DFT results

A (100)-cut slab of Mg2TaN3 (about 10 Å thick ({11-20} on the underlying hexagonal axes), with Cd for the outermost Mg) was studied in HISS, where its calculated minimum direct band gap equals 3.675 eV.

Within DFT (r2SCAN), LiInSe2 [R-3m] is found to have a calculated minimum direct band gap of 1.531 eV. When LiInSe2 (orthorhombic, Pna21) is measured, the band gap is 2.86 eV (direct).

the (100) In3Al2N2P3 surface [#44] (7.5 Å film) was studied in HSE12s, where its calculated minimum direct band gap equals 1.319 eV.

Within vdW-DF-cx, the (110) BaI2O6 surface [#15] (12.3 Å film) is found to have a calculated minimum direct band gap of 3.691 eV.

A sheet of In5Ga3Te4Se4 [Cm] (1 layer) was studied in HSE06+D3(BJ), where its calculated minimum direct band gap equals 1.592 eV.

The (010) surface of Pb2SnSe3 [Cmmm] (9.1 Å film) was studied in WC, where its calculated minimum direct band gap equals 0.296 eV. As measured, Pb2SnSe3 (alloy, Fm-3m) has a band gap of 0.1 eV (film, doped, 2 K, infrared Landau-level magneto-spectroscopy).

Within DFT (r2SCAN), the (100) Cd5Se3Te2 surface [#119] (4.4 Å film) is found to have a calculated minimum direct band gap of 2.102 eV. As measured, CdSe0.6Te0.4 (hexagonal, P63mc) has a band gap of 1.55 eV (film, optical absorption).

In2GeTe6 [#15] was studied in DFT (r2SCAN), where its calculated minimum direct band gap equals 1.065 eV.

Within hybrid DFT (HSE06), the (101) CeCoGeH surface [#129] (10.4 Å film) (remark: doubtful: the gap is so narrow that the bands may be crossed or inverted) is found to have a calculated minimum direct band gap of 0.213 eV.

Within HISS+SOC, the (010) surface of Cd4S3Te [Cm] (10.6 Å film) is found to have a calculated minimum direct band gap of 2.614 eV.

the (100) Mg2ZnS2Se surface [#36] (6.0 Å film) was studied in HISS, where its calculated minimum direct band gap equals 4.211 eV.

Within HSE06+D3(BJ), an atomically thin sheet of AuGaTe2 [#72] (2 layers) is found to have a calculated minimum direct band gap of 1.285 eV and a hole eff. mass (directional harmonic avg.) of 0.264 m_0.

Within DFT (r2SCAN), the (11-20) cesium hexafluorobromate surface [#166] (8.6 Å film) is found to have a calculated minimum direct band gap of 3.681 eV.

the (010) InAuZrTe3 surface [#11] (4.1 Å film) was studied in DFT-PBEsol, where its calculated minimum direct band gap equals 1.101 eV.

TlCdAsBr6 [#149] was studied in r²SCAN-L, where its calculated minimum direct band gap equals 2.821 eV.

the (010) BiAlTe3 surface [#11] (12.4 Å film) was studied in hybrid DFT (HSE06), where its calculated minimum direct band gap equals 1.621 eV.

The (010) surface of Na2HgF4 [C2/m] (5.1 Å film) was studied in hybrid DFT (HSE06), where its calculated minimum direct band gap equals 3.355 eV.

KHO [#14] was studied in GW (G₀W₀@r²SCAN), where its calculated minimum direct band gap equals 6.607 eV.

Within hybrid DFT (HSE06), the (010) SrWGaO5 surface [#15] (9.1 Å film) is found to have a calculated minimum direct band gap of 2.926 eV.

Within hybrid DFT (HSE06), the (100) Ba2CaS3 surface [#71] (8.6 Å film) is found to have a calculated minimum direct band gap of 3.128 eV.

the (001) MgY2F8 surface [#12] (8.6 Å film) was studied in HISS, where its calculated minimum direct band gap equals 9.524 eV.

the (010) K2TlBr3 surface [#71] (6.5 Å film) was studied in hybrid DFT (HSE06), where its calculated minimum direct band gap equals 4.957 eV.

The (010) surface of SrCuBiSe3 [P21/m] (4.1 Å film) was studied in HISS+SOC, where its calculated minimum direct band gap equals 2.200 eV.

A (010)-cut slab of yttrium orthoaluminate (about 11 Å thick (on the ordered crystal's own axes)) was studied in hybrid DFT (HSE06), where its calculated minimum direct band gap equals 5.274 eV.

Within N12-SX, the (11-20) surface of K4CdBi2 [R-3m] (6.1 Å film) is found to have a calculated minimum direct band gap of 1.050 eV.

the (010) AlBN2 surface [#7] (16.9 Å film) was studied in hybrid DFT (HSE06), where its calculated minimum direct band gap equals 4.571 eV.

the (100) SrAc2S2H4 surface [#139] (4.2 Å film) was studied in HSEsol, where its calculated minimum direct band gap equals 3.089 eV.

Within DFT (LDA), WMoS3Se [#31] is found to have a calculated minimum direct band gap of 1.473 eV.

SrSbO2Cl [#63] was studied in hybrid DFT (HSE06), where its calculated minimum direct band gap equals 4.235 eV.

monoclinic AlNbO4 [C2/m] was studied in hybrid DFT (HSE06), where its calculated minimum direct band gap equals 5.508 eV.

the (010) GaAl3N2P2 surface [#8] (8.6 Å film) was studied in hybrid DFT (HSE06), where its calculated minimum direct band gap equals 1.941 eV.

the (010) Cs2TlAs surface [#38] (5.6 Å film) was studied in hybrid DFT (HSE06), where its calculated minimum direct band gap equals 0.886 eV.